Computed values

## full-Heusler TaFe2Al
r2SCAN+rVV10 results
bulk modulus: 244 GPa

## TiNbRu4Al2 (space group R-3m)
PET-OMat-S (machine-learned potential) results
volume: 15 Å³/atom

## CoPtNi2Al4 (space group I4/mmm), -1% isotropic strain within the (001) plane
revPBE results
magnetic moment: 0.1 μB/atom

## ZrMoNiSi2 (space group I-4m2)
revPBE results
density of states within about 0.2 eV of the Fermi level: 0.745 states/eV per atom

## rock-salt SnSe
PBE results
longitudinal speed of sound in a polycrystal: 3.865 km/s
transverse speed of sound in a polycrystal: 2.242 km/s
elastic Debye temperature: 244.8 K
experiment: SnSe (Pnma): transverse speed of sound 1250 m/s (ultrasonic pulse echo); SnSe (orthorhombic distorted rock salt, Pnma): Debye temperature 188 K (300 K); SnSe (α, Pnma): longitudinal speed of sound 2717 m/s

## Cd2SSe (space group P3m1)
LDA results
bulk modulus: 64 GPa

## HfVSi2 (space group Pmmm)
PBE results
remark: without LO-TO splitting
highest zone-center phonon: 382 cm-1

## Ca2PbSnO6 (space group C2/m)
MACE-MPA-0 (machine-learned potential) results
bulk modulus: 136 GPa

## Cd4S3Se (space group P3m1), -1.5% biaxial strain in the (0001) plane, other dimensions held
PBE results
remark: doubtful
mean electronic relative permittivity: 6.531
long-wavelength refractive index (mean over directions): 2.556
experiment: CdSe0.25S0.75 (alloy, P63mc): refractive index 2.32 (film, transmission)

## L12 PtFe3
PBEsol results
volume: 12 Å³/atom
experiment: volume 14.49 Å³/atom (diffraction)

## MgHgCl4 (space group P-4m2), P = 4 GPa
PBEsol+D3(BJ) results
volume: 21 Å³/atom

## cubic SrTiO3
r2SCAN results
remark: doubtful
hole mass (harmonic mean over directions): 1.151 m_e